Calculated properties

* ZnCN2 (space group R3m): DFT (r2SCAN) mean atomic volume 13.5 Å3/atom [experiment: ZnCN2 (I-42d): volume 13.16 Å³/atom (293 K, diffraction)]
* Sb$_{8}$O$_{11}$ (space group Imm2): DFT (r2SCAN) mean atomic volume 18.9 Å3/atom
* PbICl$_{3}$ (space group C2/m): hybrid DFT (HSE06) calculated E$_{g}$^dir 2.59 eV
* GaZn$_{2}$CuTe$_{4}$ (space group I-42m): DD-r2SCANH with spin-orbit coupling difference between the lowest direct and fundamental band gaps (E$_{dir}$ − E$_{g}$) in DD-r2SCANH 0.00 eV
* CaPd2Ge2 (space group I4/mmm): DFT-PBEsol mean atomic volume 18.4 Å3/atom
* fresnoite (TiBa$_{2}$Si$_{2}$O$_{8}$): DFT (r2SCAN) static dielectric constant κ 13.6 [experiment: static permittivity 11 (fresnoite, tetragonal, single crystal, along c, constant stress)]
* ZnRbSb (space group P6$_{3}$/mmc): an independent-particle absorption spectrum (r2SCAN+rVV10, shifted to HSE06's gap) optical anisotropy Δn (589 nm) 1.278, n at 589 nm 3.35, calculated absorption onset offset E$_{onset}$ − E$_{g}$ 0.02 eV
* Bi$_{4}$O$_{7}$ (space group P2$_{1}$2$_{1}$2$_{1}$): r2SCAN+rVV10 mean atomic volume 15.2 Å3/atom [experiment: Bi4O7 (P-1): volume 15.47 Å³/atom (diffraction)]
* AuCl$_{2}$ (space group P-1): hybrid DFT (HSE06) calculated E$_{gap}$ 1.41 eV
* TiNi$_{2}$Li$_{2}$O$_{5}$ (space group C2/m): harmonic phonons (r2SCAN+U, with PBEsol+U's Born charges) softest zone-centre optic mode frequency (r²SCAN+U, negative when imaginary) 101 cm⁻¹, ω$_{max}$(Γ) (r2SCAN+U, no LO-TO splitting) 735 cm⁻¹, lowest phonon frequency at cell-doubling wave vectors (r2SCAN+U, negative if imaginary) 55 cm⁻¹, frequency of the most unstable phonon mode from r²SCAN+U (negative, or 0 if all modes are stable) 0 cm⁻¹, highest lattice vibrational frequency from r2SCAN with a Hubbard U correction 759 cm⁻¹, r²SCAN+U mean phonon frequency ⟨ω⟩ 365 cm⁻¹
* Th3Si4H2 (space group P-62m): DFT (r2SCAN) formation enthalpy -0.69 eV per atom
* Na2LiNbS4 (space group I-4): hybrid DFT (HSE06) calculated E$_{g}$^dir 3.55 eV